1. PVO4 [I4_1/amd, #141]: DFT-LDA V/N 9.5 Å³ per atom [experiment: PVO4 (Cmcm): volume 10.65 Å³/atom (diffraction)]